First-principles data

- 6H-SiC (P63mc): PET-MAD-S 1.6 (machine-learned potential) volume 10 Å³ per atom; vs experiment: volume 10.36 Å³/atom (6-layer polytype, diffraction)
- SnTaSe<sub>4</sub> (tin tantalum selenide), 2D form: DFT-PBEsol density of states within about 0.2 eV of the Fermi level 0.448 states/eV per atom
- ordered Ga<sub>0.5</sub>Al<sub>0.5</sub>As<sub>0.5</sub>Sb<sub>0.5</sub> (Pmm2), -0.75% uniaxial strain along [100]: HSE06@PBE calculated band gap 0.7 eV
- double perovskite Cs<sub>2</sub>AgAsCl<sub>6</sub>: DFT-PBEsol (remark: doubtful: it includes the strain energy of another functional's geometry) formation energy -1.3 eV per atom
- monoclinic CoGe, +4.5% biaxial strain in the (001) plane: DFT-PBE lattice constant a 12.26 Å, lattice constant b 3.931 Å, lattice constant c 4.820 Å, density 7.649 g/cm³, mean distance to the nearest neighbour 2.412 Å, shortest distance from Ge to its first shell of neighbours 2.396 Å; vs experiment: CoGe (C2/m): a = 11.65, b = 3.807, c = 4.945 Å (on the paper's own axes); unstrained CoGe (Ni3Sn4 type, C2/m): density 8.24 g/cm³ (pycnometric)
- HfZrSeS<sub>3</sub>O<sub>2</sub>, 2D form, -2% biaxial strain in its plane: HSEsol calculated band gap 1.9 eV
- Li3Cr2Fe2O8 (C2/m): PBE+U volume 10 Å³ per atom
- AuScO<sub>2</sub> (gold scandium oxide) (R-3m): DFT-PBE calculated smallest direct gap 2.009 eV
- ordered Ga<sub>0.5</sub>Sc<sub>0.5</sub>N (P4/mmm): DFT-PBE formation energy -0.9 eV per atom
- WC-type MoP, +2% biaxial strain in the (10-10) plane: DFT-r2SCAN volume 15 Å³ per atom; vs experiment: unstrained MoP (P-6m2): volume 14.35 Å³/atom (diffraction)
- GaS, sheet, +4.8% biaxial strain in its plane: DFT-r2SCAN electron affinity 4.4 eV
- Hf<sub>2</sub>ZrVO<sub>8</sub> (hafnium zirconium vanadium oxide) (Cmmm), -3.6% biaxial strain in the (001) plane, other dimensions held: DFT-PBEsol density of states within about 0.4 eV of the Fermi level 0.304 states/eV per atom, spin polarisation near the Fermi level 97.34 %, largest spin moment on one atom 0.953 μB, energy relative to the unstrained cell 51.45 meV/atom, mean in-plane stress, positive in tension -20.64 GPa
- rock-salt NaBr (Fm-3m), at 1.5 GPa: DFT-PBEsol hole mass (harmonic mean over directions) 0.896 m_e
- GeTiO<sub>4</sub> (P-42<sub>1</sub>m), on the lattice of GeSiO4: DFT-PBE electron effective mass 1.18 electron masses
- cubic NbC: DFT-r2SCAN density of states within about 0.2 eV of the Fermi level 0.355 states/eV per atom
- ScInBN3 (P3m1): PET-MAD-S 1.6 (machine-learned potential) (remark: without LO-TO splitting) highest zone-center phonon 684 cm⁻¹